First-principles data

Formula  Space group  Method  Result  measured
CsAtF  I4/mmm  HSE06 hybrid DFT  calculated E_g (direct) 2.34 eV  -
RbCr₃O₈  C2/m  r2SCAN meta-GGA  calculated E_g (direct) 1.63 eV  -
Na₂ThS₃  R3̄  HSEsol  calculated E_g (direct) 3.88 eV; volumetric mass density 4.24 g/cc; formation energy ΔE_cp relative to the most competing phases 62 meV/atom  -
Cu₂PtCl₆  C2/m  HSE06 hybrid DFT  calculated E_g (direct) 2.28 eV  -
SrIBr  Pnma  HSE06 hybrid DFT  calculated E_g (direct) 4.54 eV  optical gap 5.7 eV (78 K)
RbAlO₂ (rubidium aluminate)  Fd3̄m  r²SCAN+rVV10  calculated E_g (direct) 4.24 eV  -
K3BeF5  Fm-3m  HSE06 hybrid DFT  calculated E_g (direct) 7.69 eV  -
CsGaF₄  I4₁/amd  HSE06 hybrid DFT  calculated E_g (direct) 8.26 eV; volumetric mass density 3.14 g/cc; formation energy ΔE_cp relative to the most competing phases 40 meV/atom  -
BaCa₂Br₆  Pbcn  HSE06 hybrid DFT  calculated E_g (direct) 5.76 eV  -
KTaS₃  Cc  HSE06 hybrid DFT  calculated E_g (direct) 1.88 eV  -
double perovskite Sr₂ScSbO₆  P2₁/c  r2SCAN meta-GGA  calculated E_g (direct) 4.54 eV  -
K₂Y₂ZnO₅  P3m1  HSE06 hybrid DFT  calculated E_g (direct) 4.08 eV; volumetric mass density 4.38 g/cc; formation energy ΔE_cp relative to the most competing phases 22 meV/atom  -
LaPBr  C2/m  r²SCAN+rVV10  calculated E_g (direct) 0.77 eV  -
Li5CuO3  Cmme  HSE06 hybrid DFT  calculated E_g (direct) 3.02 eV  -
SrMnTc₂O₆  R3  r²SCAN+U  calculated E_g (direct) 1.55 eV  -
Ba₄Fe₂Te₄I₅  I4/m  r²SCAN+rVV10  calculated E_g (direct) 0.80 eV  -